DFT results

Within PET-OMat-S (machine-learned potential), Te$_{2}$MoO$_{9}$ (P4/mmm) is found to have a bulk modulus of 158 GPa.
Within PBE, CuNbO$_{3}$ (copper niobium oxide) (R3c) is found to have a density of 5.963 g/cm³, a lattice constant a of 5.234 Å, a lattice constant c of 14.40 Å and a shortest distance from Cu to another atom of 2.006 Å.
CdZn$_{3}$S$_{3}$Se (P3m1) ((0001) biaxial strain, ε = +3%) was studied in PBE+D3(BJ), where its calculated band gap equals 1.39 eV.
ordered Zr$_{0.5}$Hf$_{0.5}$O$_{2}$ (P$\bar{4}$m2) was studied in LAK (remark: doubtful: it includes the strain energy of another functional's geometry), where its formation energy equals -3.84 eV/atom.
BiInS2Te (Imm2) was studied in PBE, where its volume equals 39.2 Å³/atom.
GeCdZn4O6 (R3) was studied in LDA, where its calculated smallest direct gap equals 2.031 eV.
Within PBEsol, Sr$_{2}$PbTiO$_{6}$ (strontium lead titanium oxide) (P4/mmm) is found to have a formation energy of -2.42 eV/atom.
CuS (P42/mmc) (at 5 GPa) was studied in PBE (remark: without LO-TO splitting), where its highest zone-center phonon equals 354 cm-1. Experimentally, CuS (hexagonal covellite, P63/mmc) has a highest zone-centre phonon of 474.6 cm⁻¹ (powder, nanostructure, Raman spectroscopy).
Within r2SCAN, zinc-blende MnN (F-43m) (+2% biaxial strain in the (110) plane) is found to have a volume of 9.6 Å³/atom.
Within SCAN, the Nb-W-Mo compound NbWMo (P3m1) is found to have a volume of 16.3 Å³/atom.
ReWS$_{4}$ (rhenium tungsten sulfide) (P$\bar{6}$m2) was studied in PBE+D3(BJ), where its density of states within about 0.2 eV of the Fermi level equals 0.587 states/eV per atom.
Within r2SCAN, YPb$_{2}$PS$_{6}$ (Fm$\bar{3}$m) is found to have a density of states within about 0.2 eV of the Fermi level of 0.245 states/eV per atom.
Within PBEsol, Nb$_{2}$TiVO$_{8}$ (niobium titanium vanadium oxide) (Cm) (+0.75% axial strain in the [010] direction) (remark: doubtful: the average over energy may be far from the value at the Fermi level itself, and can even change the other way) is found to have a density of states within about 0.4 eV of the Fermi level of 0.403 states/eV per atom and a spin polarisation near the Fermi level of 62.71 %.
Cd$_{6}$S$_{5}$Se (Cm) ((001) biaxial strain, ε = +1%) was studied in Stillinger-Weber (force field), where its volume equals 25.6 Å³/atom.
Within mBJ, ordered Si$_{2.5}$Ge$_{0.5}$N$_{4}$ (Pm) is found to have a hole mass (harmonic mean over directions) of 1.462 m_e.
Na$_{3}$BrI$_{2}$ (P4/mmm) was studied in PET-OMAD-S (machine-learned potential) (remark: without LO-TO splitting), where its highest zone-center phonon equals 171 cm-1.
Within PET-OMAD-S (machine-learned potential), SrAl$_{2}$Si$_{2}$ (strontium aluminum silicide) (P$\bar{3}$m1) is found to have a volume of 22.1 Å³/atom.
ordered Mg$_{0.125}$Zn$_{0.875}$O (Pm) (-1.5% axial strain along [001] at fixed cross-section) was studied in WC, where its electron effective mass equals 0.18 m_e.
Within HSE06@PBE, Cs$_{6}$OCl$_{4}$ (R$\bar{3}$c) ((0001) biaxial strain, ε = -1%) is found to have a calculated band gap of 3.38 eV.
Sn$_{4}$S$_{5}$Se$_{2}$Te (Cm) ((001) biaxial strain, ε = +2.25%) was studied in rSCAN, where its calculated smallest direct gap equals 0.506 eV.
Zn$_{2}$GaAl$_{3}$O$_{8}$ (zinc gallium aluminum oxide) (Cm) ((100) biaxial strain, ε = +1.6%) was studied in PBEsol (remark: doubtful), where its hole mass (harmonic mean over directions) equals 1.470 m_e.
ZrPdTe$_{2}$S$_{2}$ (P2/m) (with the lattice vectors of PtPdTe$_{2}$S$_{2}$) was studied in r2SCAN, where its calculated band gap equals 0.00 eV.
GeBiSbSe$_{4}$ (I$\bar{4}$m2) was studied in PBEsol, where its volume equals 26.0 Å³/atom.
InScO$_{3}$ (indium scandium oxide) (P6$_{3}$/mmc) was studied in PBE (remark: without LO-TO splitting), where its highest zone-center phonon equals 612 cm-1.